Computed values

According to DFT (PBEsol), ThCr2Si2 (I4/mmm) has an electronic mean free path λ at T = 300 K weighted by contribution to the current of 2.9 nm and an absolute value of the transport spin polarization of 0.0 %.

At the r²SCAN+rVV10 and HSE06 level, rock-salt MnTe (Fm-3m) shows a position of the strongest infrared absorption band of 122 cm-1, an intensity of the strongest IR band of 645 km/mol, a ΣI_IR of 645 km/mol and a wavenumber of the highest-lying longitudinal polar phonon of 190 cm-1.

At the HSE06 + SOC level, conduction electrons in RbBrF6 (R-3m) (remark: The electrons are so heavy that they may hop rather than move in bands, which the calculation assumes) shows a (S²σ/τ)_max at T = 300 K of 15 ×10¹⁰ W/(m K² s), a (S²σ/τ)_max at T = 600 K of 14 ×10¹⁰ W/(m K² s) and a (S²σ/τ)_max at T = 900 K of 12 ×10¹⁰ W/(m K² s).

At the HSE06 + SOC level, valence-band holes in Ba2LaSnS5 (Cmc21) shows a (S²σ/τ)_max at T = 300 K of 0.16 ×10¹⁰ W/(m K² s), a (S²σ/τ)_max at T = 600 K of 0.067 ×10¹⁰ W/(m K² s) and a (S²σ/τ)_max at T = 900 K of 0.13 ×10¹⁰ W/(m K² s).

At the r²SCAN+U and HSE06 level, Ca2AlVO5 (Cm) shows a C46 of 8.9 GPa.

According to r²SCAN+U, Ba4FeRuO8 (Cmmm) (at T = 600 K) has a phonon thermal conductivity along the a axis of 2.8 W/m·K, a lattice thermal conductivity κl in the b direction of 2.2 W/m·K and a κph ∥ c of 2.8 W/m·K.

At the r²SCAN+U level, Co2Mn3O8 (Pmn21) shows an average volume per atom of 10.1 A^3/atom. In the lab, it shows a volume of 10.16 Å³/atom (diffraction).

According to r²SCAN+U, Co2GeO4 (R-3m) (at T = 300 K) has a phonon thermal conductivity along the a axis of 22 W/m·K, a lattice thermal conductivity κl in the b direction of 22 W/m·K and a κph ∥ c of 24 W/m·K.

According to r2SCAN meta-GGA, xenotime TmPO4 (remark: without LO-TO splitting) has an ω_max(Γ) of 1069 cm-1. Experimentally, it has a highest zone-centre phonon of 1061 cm⁻¹ (295 K, micro-Raman).

According to r²SCAN+U, Ba3CrHf2O9 (C2/m) has a square root of the a-axis mean-square displacement of Hf at 298 K of 0.052 angstrom, an rms displacement of Hf along the b axis at 298 K of 0.054 angstrom, an rms vibrational amplitude of hafnium in the c direction at 298 K of 0.052 angstrom, a square root of the a-axis mean-square displacement of O at 298 K of 0.079 angstrom, an rms displacement of O along the b axis at 298 K of 0.080 angstrom and an rms vibrational amplitude of oxygen in the c direction at 298 K of 0.079 angstrom.

According to r²SCAN+U and HSE06, SnV3O9 (Cc) has an optical permittivity ε_opt of 3.91, an ionic permittivity of 5.48, a refractive index (RI) of 1.98, an optical birefringence of 0.082, an optical reflectivity at photon energies below Eg of 0.108 and a clamped-ion polarisability of 24.7 Å³ per formula unit.

According to r²SCAN + SOC, conduction electrons in CuInZrSe2S (Cmcm) (remark: The undoped crystal's own electrons and holes change the coefficient by 10 μV/K or more up to 10¹⁹ per cm³ at 600 K and up to 10¹⁹ at 900 K, and the second set's often at heavier doping and lower temperature too. Those values hang on the gap, and on giving electrons and holes the same relaxation time. r2SCAN usually makes a gap too narrow. HSE06 gives these bands a gap of 0.79 eV) has a (S²σ/τ)_max at T = 300 K of 19 ×10¹⁰ W/(m K² s), a (S²σ/τ)_max at T = 600 K of 35 ×10¹⁰ W/(m K² s) and a (S²σ/τ)_max at T = 900 K of 46 ×10¹⁰ W/(m K² s).